First-principles data

cubic InNiRuSc (F-43m)
functional: LDA
DOS near EF (about ±0.2 eV): 0.332 states/eV per atom
mean magnitude of the group velocity on the Fermi surface: 3.780 10⁵ m/s
modulus of rigidity (Hill average): 68.41 GPa
VRH-averaged elastic modulus E: 181.0 GPa
stiffness matrix element C11: 234.4 GPa
stiffness matrix element C12: 138.7 GPa

CsNbCl6 (R-3), at 4 GPa
functional: HSE06
volume per atom: 25.3 Å³ per atom

monoclinic Al3Ag (P21/m)
functional: r²SCAN+SOC
DOS near EF (about ±0.2 eV): 0.330 states/eV per atom

tetragonal AlMn2LaMg (I-4m2)
functional: HSEsol
remark: doubtful: it relaxed to a cell whose proportions differ from the given one's by over 8%; without LO-TO splitting
highest optical phonon frequency at Γ: 260 cm^-1

rhombohedral Al3Zn2 (R-3m)
functional: r²SCAN+SOC
DOS near EF (about ±0.2 eV): 0.329 states/eV per atom

monoclinic WMoTi4C4 (Pm), biaxially strained by -1.5% in the (001) plane
functional: PET-MAD-S 1.6 (machine-learned potential)
remark: without LO-TO splitting
highest optical phonon frequency at Γ: 687 cm^-1

orthorhombic PdNi3V2 (Pmm2)
functional: r²SCAN
volumetric mass density: 8.925 g/cm^3
average distance from each atom to its closest neighbor: 2.485 Å
length of lattice vector a: 2.605 Å
lattice constant b: 3.512 Å
unit-cell edge length c: 7.817 Å
mean separation ⟨d⟩ between nickel and its 12 closest neighbors: 2.548 Å

rhombohedral SnSb2Te4 (R-3m), +2.4% (0001) biaxial strain, out-of-plane dimension fixed
functional: HSE06
theoretical VBM–CBM gap: 0.60 eV

trigonal SnGe4Pb (P3m1)
functional: r²SCAN
remark: without LO-TO splitting
highest optical phonon frequency at Γ: 253 cm^-1

triclinic GaAl3Cd4As4O4 (P1), same cell size and shape as Mg4Al3GaAs4O4
functional: r²SCAN
average distance from each atom to its closest neighbor: 2.017 Å
average distance from the Cd site to its 3 nearest neighbors: 2.184 Å

rhombohedral Ag2SiTeO6 (R3)
functional: SevenNet-0 (machine-learned potential)
ΔHf: -1.21 eV/atom

cubic Zn3V (Pm-3m)
functional: r²SCAN
volume per atom: 13.5 Å³ per atom
experimental value: volume = 14.24 Å³/atom (diffraction)